## tetragonal MnCu2P2 (P-4m2)
DFT-PBE results
E_f: -0.1 eV/atom

## tetragonal Nb4FeBe (P4/mcc)
DFT-r2SCAN results
E_f: 0.0 eV/atom

## tetragonal LuOs2Si2 (I4/mmm)
DFT-PBEsol results
E_f: -0.7 eV/atom

## orthorhombic Ni3Sb
DFT-r2SCAN results
E_f: -0.1 eV/atom
lab value: formation enthalpy = -75.3 kJ/mol (δ)

## tetragonal ScAu4 (I4/m)
DFT-r2SCAN results
E_f: -0.6 eV/atom
lab value: formation enthalpy = -286.5 kJ/mol, or -0.5939 eV/atom (high-temperature direct synthesis calorimetry)

## monoclinic NbOBrCl (C2)
r2SCAN+rVV10 results
E_f: -2.0 eV/atom

## K2MgFeF6 (Immm)
r2SCAN+U results
E_f: -3.2 eV/atom

## titanite-type CaGe2O5 (C2/c)
DFT-r2SCAN results
E_f: -2.3 eV/atom